Computed values

Crystal  Space group  Case  Method  Remark  Result  experiment
Sn4S2SeTe  #160  -  DFT (PBEsol)  -  ΔEf -0.4 eV per atom  -
intermetallic Pt3Cd  #166  -  DFT (LDA)  -  atomic volume 16 Å^3/atom  -
In2Al4Sb3As3  #156  -  hybrid DFT (HSE06)  -  atomic volume 28 Å^3/atom  -
intermetallic HfZr2  #191  -  HSE03  without LO-TO splitting  highest Γ-point phonon frequency 153 cm⁻¹  -
Li3PS4  #215  -  LDA+SOC  doubtful: it includes the strain energy of another functional's geometry  ΔEf -1.0 eV per atom  -
Cs4ZnSb2 (cesium zinc antimonide)  #166  -  DFT (r2SCAN)  -  electron effective mass 0.29 m₀  -
intermetallic RuCoGa2  #12  -  hybrid DFT (HSE06)  -  calculated bandgap energy 0.0 eV  -
intermetallic CaAuAg  #74  at the lattice parameters of CaRhAg  DFT (r2SCAN)  -  λe-ph 0.386; electronic MFP λe (T = 300 K) 8.969 nm  -
Ga4NP2Bi  #160  -  r2SCAN+SOC  -  calculated bandgap energy 0.0 eV  -
Fe2Co4AlGaC2  #139  -  DFT (PBEsol)  -  atomic volume 10 Å^3/atom  -
BaSrSn2Se4 (barium strontium tin selenide)  #10  -  WC  -  calculated bandgap energy 0.9 eV  -
intermetallic Sr5CaAg4Zn2  #12  at p = 8 GPa  DFT (r2SCAN)  -  calculated bandgap energy 0.0 eV  -
Li2NbPO6  #148  -  hybrid DFT (HSE06)  -  atomic volume 9 Å^3/atom  -
InAsO3  #160  -  DFT (r2SCAN)  -  orientationally averaged effective hole mass (harmonic average) 2.191 m₀  -
Zr3Co4Ge4  Immm  -  hybrid DFT (HSE06)  -  DOS within ~0.4 eV of EF 0.387 states/eV per atom  -
In2GaP2Sb  #156  -  MS-B86bl  -  calculated bandgap energy 0.0 eV  -
Hf8Ga2SiGe  #89  -  BEEF-vdW  -  DOS within ~0.4 eV of EF 0.801 states/eV per atom; mixing energy relative to Hf4GaSi and Hf4GaGe in the I422 structure -1.560 meV per atom  -
intermetallic Zr2Co  #140  -  TPSS  doubtful: it includes the strain energy of another functional's geometry  ΔEf -0.3 eV per atom  formation enthalpy = -79.3 kJ/mol (by direct synthesis calorimetry)
In2ZrF6 (indium zirconium fluoride)  #12  [100] axis strained uniaxially by +2%  HISS  -  calculated Eg (direct) 4.105 eV  -
BaAuZnGe2 (barium gold zinc germanide)  #107  -  MACE-MPA-0 (machine-learned potential)  -  ΔEf -0.4 eV per atom  -
In2Al3As3Sb2  #160  -  MN15-L  -  calculated bandgap energy 0.3 eV  -
Pb5Ge2Si3  R3m  on the lattice of Sn5Ge2Si3  hybrid DFT (HSE06)  -  calculated bandgap energy 0.0 eV  -
ZnIn4P4S  #160  -  DFT (PBEsol)  -  atomic volume 24 Å^3/atom  -
YScInN3 (yttrium scandium indium nitride)  #44  -  vdW-DF-cx  doubtful: it includes the strain energy of another functional's geometry  ΔEf -1.3 eV per atom  -
Mg3Te2Se  #71  -  vdW-DF2  -  atomic volume 26 Å^3/atom  -
ZrRhSb (zirconium rhodium antimonide)  #216  -  DFT (r2SCAN)  -  lattice parameter along the a axis 6.297 Å; crystal density 8.405 g/cm^3; mean nearest-neighbor separation 2.727 Å  a = 6.261 Å (MgAgAs type (half-Heusler))
Rb3TeF  #221  +2% isotropic strain within the (001) plane  DFT (r2SCAN)  without LO-TO splitting  highest Γ-point phonon frequency 201 cm⁻¹  -
ordered ZnS0.5Se0.5  #160  (0001) biaxial strain, ε∥ = +2%, ε⊥ = 0  optB88-vdW  -  elastic strain energy 7.712 meV per atom; average in-plane normal stress (+ tensile, − compressive) 2.836 GPa  -
Ba2RuInO6  Fm-3m  -  DFT (LDA)  not the ground state  magnetic moment 0.3 μB/atom  -
Al6P3As2Sb  #156  -  LAK  -  calculated Eg (direct) 1.111 eV  -
Ag2ZnSiSSe3  #8  -  DFT (PBEsol)  without LO-TO splitting  highest Γ-point phonon frequency 457 cm⁻¹  -
intermetallic HfPtZn2  #216  -  TM  -  ΔEf -0.6 eV per atom  -